First-principles data

| formula | space group | system | method | volume [Å³/atom] | lab value |
|---|---|---|---|---|---|
| K4ZnAs2 | R-3m | under biaxial strain of +1% in the (0001) plane | PET-MAD-S 1.6 (machine-learned potential) | 36.8 | unstrained K4ZnAs2 (R-3m): volume 36.67 Å³/atom (293 K, diffraction) |
| HfZr2C3 | P-3m1 | - | AM05 | 12.5 | - |
| NbRuAl2 | I-4m2 | - | PET-OMat-S (machine-learned potential) | 15.4 | - |
| B3 BeSe | - | - | DFT-PBE | 17.4 | - |
| NaLiO | F-43m | - | DFT-PBEsol | 11.5 | - |
| CaMgO2 | P4/mmm | - | PET-OMAD-S (machine-learned potential) | 11.7 | - |
| rock-salt CdO | - | under biaxial strain of -0.75% in the (111) plane | SevenNet-0 (machine-learned potential) | 13.6 | unstrained CdO (Fm-3m): volume 12.94 Å³/atom (diffraction) |
| Nb2TiC3 | P-3m1 | - | DFT-PBEsol | 10.7 | - |